When rock-salt magnesium selenide (#225) is calculated with PBEsol, the average volume per atom is 20.2 Å³/atom. When fergusonite yttrium niobate (#15) is calculated with PBEsol, the average volume per atom is 12.1 Å³/atom. Measurements on it find a volume of 12.22 Å³/atom (diffraction). We ran PBE on Co2RhAl3 (#164) and found that its average volume per atom is 12.4 Å³/atom. We ran PET-OMat-S (machine-learned potential) on MgZnSSe (#25) (under biaxial strain of +2.4% in the (010) plane) and found that its average volume per atom is 24.1 Å³/atom. We ran rev-vdW-DF2 on InAlO3 (R3m) and found that its average volume per atom is 11.1 Å³/atom. We ran r2SCAN on Hf (Fm-3m) and found that its average volume per atom is 22.4 Å³/atom. In the lab, Hf (P63/mmc) shows a volume of 22.35 Å³/atom (diffraction). When CsCl-type cesium bromide (at 4 gigapascals) is calculated with PET-OMAD-S (machine-learned potential), the average volume per atom is 32.2 Å³/atom. We ran r2SCAN+D3(BJ) on B1 cesium hydride and found that its average volume per atom is 31.6 Å³/atom. Experiment gives it a volume of 32.40 Å³/atom (diffraction). We ran r2SCAN on B1 scandium arsenide (at 8 gigapascals) and found that its average volume per atom is 19.0 Å³/atom. Experiment gives ScAs (Fm-3m) at ambient pressure a volume of 20.39 Å³/atom (diffraction). When AlB3N4 (#115) is calculated with PBEsol, the average volume per atom is 6.9 Å³/atom. We ran PBEsol on TaTiMo2 (#225) and found that its average volume per atom is 15.8 Å³/atom. We ran SevenNet-l3i5 (machine-learned potential) on HfNbCN (P3m1) and found that its average volume per atom is 11.7 Å³/atom. We ran PET-OMat-S (machine-learned potential) on H-phase Ti2CS (under biaxial strain of +2% in the (0001) plane) and found that its average volume per atom is 12.8 Å³/atom. Experiment gives unstrained Ti2CS (P63/mmc) a volume of 12.49 Å³/atom (diffraction). When 3C-SiC (F-43m) (+1% uniaxial strain along [110]) is calculated with PBEsol, the average volume per atom is 10.5 Å³/atom. Measurements on unstrained SiC (F-43m) find a volume of 10.35 Å³/atom (diffraction). We ran LDA on Ga3NP2 (P3m1) and found that its average volume per atom is 16.6 Å³/atom. We ran PBE on copper disulfide (#205) and found that its average volume per atom is 16.4 Å³/atom. As measured, it has a volume of 16.17 Å³/atom (diffraction). When lime (calcium oxide) (at 10 gigapascals) is calculated with PBE+D3, the average volume per atom is 12.9 Å³/atom. In experiments on CaO (Fm-3m) at ambient pressure, the volume is 13.92 Å³/atom (300 K, diffraction). When cubic zirconium nitride (under biaxial strain of -0.75% in the (001) plane) is calculated with PBEsol, the average volume per atom is 11.6 Å³/atom. Experiment gives unstrained ZrN (Fm-3m) a volume of 11.99 Å³/atom (diffraction). We ran PET-OMAD-S (machine-learned potential) on In3AlSb4 (#115) and found that its average volume per atom is 33.1 Å³/atom. We ran PET-OMAD-S (machine-learned potential) on B3N2As (#119) and found that its average volume per atom is 8.1 Å³/atom. When VTaSi2 (P-6m2) is calculated with PBEsol, the average volume per atom is 19.2 Å³/atom. We ran PBEsol on C15 ZrV2 (#227) and found that its average volume per atom is 15.9 Å³/atom. In the lab, ZrV2 (Fd-3m) shows a volume of 17.23 Å³/atom (diffraction). We ran LDA on HfTa2C3 (#139) and found that its average volume per atom is 11.0 Å³/atom. When Al3BP4 (#215) is calculated with PET-OMat-S (machine-learned potential), the average volume per atom is 18.3 Å³/atom. We ran non-SCC DFTB (tight binding) on c-boron nitride (+3.6% uniaxial deformation along [001]) and found that its average volume per atom is 6.5 Å³/atom. As measured, unstrained BN (F-43m) has a volume of 5.91 Å³/atom (diffraction). We ran PBE+D4 on beta-lithium nitride and found that its average volume per atom is 8.5 Å³/atom. Experimentally, Li3N (P6/mmm) has a volume of 11.36 Å³/atom (diffraction). We ran PBEsol on B3 magnesium telluride and found that its average volume per atom is 33.4 Å³/atom. Measurements on MgTe (P63mc) find a volume of 33.00 Å³/atom (diffraction). When MgZnTe2 (#115) (under biaxial strain of -1.5% in the (001) plane) is calculated with MACE-MPA-0+D3(BJ) (machine-learned potential), the average volume per atom is 30.6 Å³/atom. When beta-tin (under biaxial strain of +1.5% in the (001) plane) is calculated with PBE, the average volume per atom is 28.9 Å³/atom. When unstrained Sn (I41/amd) is measured, the volume is 27.05 Å³/atom (diffraction). We ran PET-OMat-S (machine-learned potential) on Ti2HfCN2 (I4/mmm) and found that its average volume per atom is 10.7 Å³/atom. We ran r2SCAN+SOC on TiTaMoAl5 (P4/mmm) and found that its average volume per atom is 15.7 Å³/atom. We ran PBEsol on B2 TiRu (#221) (at 3 gigapascals) and found that its average volume per atom is 14.0 Å³/atom. In the lab, TiRu (Pm-3m) at ambient pressure shows a volume of 14.47 Å³/atom (diffraction).